PtRu2 (space group P-3m1) was studied in DFT (PBEsol), where its density equals 15.78 g/cm³, its mean distance to the nearest neighbour equals 2.609 Å, its lattice constant a equals 2.696 Å, its lattice constant c equals 6.643 Å and its mean distance from the Ru site to its 12 nearest neighbours equals 2.684 Å.

Within WC, SbAlP2 (space group P3m1) is found to have a volume of 25 Å³/atom.

half-Heusler SnNiHf was studied in PET-OMAD-S (machine-learned potential), where its longitudinal speed of sound in a polycrystal equals 4.494 km/s, its transverse speed of sound in a polycrystal equals 2.558 km/s and its elastic Debye temperature equals 320.7 K.

Within r2SCAN meta-GGA, Ru2CaP2 (space group I4/mmm) is found to have a resistivity times mean free path, ρλ (along c) of 14.48 10⁻¹⁶ Ω m².

AlYScN3 (space group P3m1) was studied in r2SCAN+rVV10, where its mean electron mass equals 0.31 m_e.

Within r2SCAN meta-GGA, fluorite CeO2 (+1.5% (001) biaxial strain, out-of-plane dimension fixed) (remark: doubtful) is found to have a mean electron mass of 3.47 m_e.

Cu2AgTi (space group I-4m2) was studied in DFT (PBEsol), where its lowest optical phonon at the zone centre (negative if imaginary) equals 143.4 cm⁻¹, its resistivity from phonons at 300 K (in the basal plane) equals 27.38 μΩ cm, its resistivity from phonons at 300 K (along c) equals 61.00 μΩ cm, its electron-phonon coupling constant λ equals 0.387 and its electrons' mean free path at 300 K equals 3.766 nm.

Measurements on Rb2Se (Fm-3m) at ambient pressure find a volume of 42.97 Å³/atom (diffraction). Within PET-OMat-S (machine-learned potential), cubic Rb2Se (under 0.5 GPa) is found to have a volume of 43 Å³/atom.